rev-vdW-DF2 gives a freestanding sheet of ordered MoS0.5Se1.5 (uniaxial strain of +4% parallel to the shortest primitive vector) (remark: without LO-TO splitting) a maximum zone-center phonon frequency (no LO-TO splitting) of 400 1/cm.

GGA-PBE gives yttrium lead tantalum oxide (YPb2TaO6) [Amm2, orthorhombic] (uniaxial [010] strain of +4.5%, laterally clamped) a wavenumber of the lowest-lying optical phonon at the Brillouin zone centre (negative if imaginary) of 37.33 1/cm.

WC predicts that intermetallic PbSnBi2 [P-6m2, hexagonal] has a ⟨vF⟩ of 7.136 10⁵ m/s.

LDA predicts that indium gallium sulfide (InGaS3) [Cm, monoclinic] (ε_biax = -0.75% in the (010) plane) has a unit-cell parameter a of 15.42 Å, a unit-cell parameter b of 3.736 Å, a unit-cell parameter c of 7.167 Å, a density of 4.619 g/cm³, a mean distance to the closest neighbouring atom of 2.373 Å and a shortest S–neighbor distance in the first coordination shell of 2.281 Å.

rev-vdW-DF2 gives 1T-SnSe2 [P-3m1, trigonal] (under +3.6% shear between [1-100] and [0001]) (remark: doubtful: the gap is so narrow that the bands may be inverted) an effective mass of electrons of 0.26 m_0. In experiments on SnSe2 (P-3m1), the electron mass is 0.4 m_e (single crystal, effective mass, n-type, uncertainty 0.2).

LDA gives intermetallic CaMnPb [P4/nmm, tetragonal] (remark: not the ground state; without LO-TO splitting) a maximum zone-center phonon frequency (no LO-TO splitting) of 198 1/cm.

r²SCAN gives LuFeBC [P4mm, tetragonal] (remark: doubtful: it includes the strain energy of another functional's geometry) a ΔEf of -0.21 eV atom⁻¹.

MACE-MPA-0+D3(BJ) (machine-learned potential) predicts that barium lead titanium oxide (BaPbTi2O6) [Fm-3m, cubic] has an aggregate compressional wave velocity VP of 6.643 km/s, a S-wave velocity of the polycrystalline material of 3.773 km/s and a θD^el of 536.7 K.

PET-MAD-S 1.6 (machine-learned potential) predicts that gold niobium phosphide (AuNbP2) [R-3m, rhombohedral] (remark: doubtful: it relaxed to a cell whose proportions differ from the given one's by over 8%) has a ΔEf of -0.15 eV atom⁻¹.

GGA-PBE gives ordered Sn0.25Ge0.125Si0.625 [Cm, monoclinic] (uniaxial strain ε = +0.8% along [001]) a volume per atom of 24.5 Å3/atom.

GGA-PBE gives cubic CsGeBr3 [Pm-3m, cubic] a volume per atom of 35.6 Å3/atom.

PBE+D3(BJ) predicts that trigonal Te (uniaxial strain ε = +2% along [11-20]) has a unit-cell parameter a of 4.315 Å, a unit-cell parameter c of 5.941 Å, a density of 6.555 g/cm³, a mean distance to the closest neighbouring atom of 2.911 Å, a shortest Te–neighbor distance in the first coordination shell of 2.911 Å and a first-shell Te bond distance (max.) of 2.917 Å. As measured, unstrained Te (P3121) has a = 4.458, c = 5.925 Å (diffraction). As measured, unstrained Te (hexagonal (trigonal symmetry), P3121) has a density of 6.24 g/cm³ (298 K).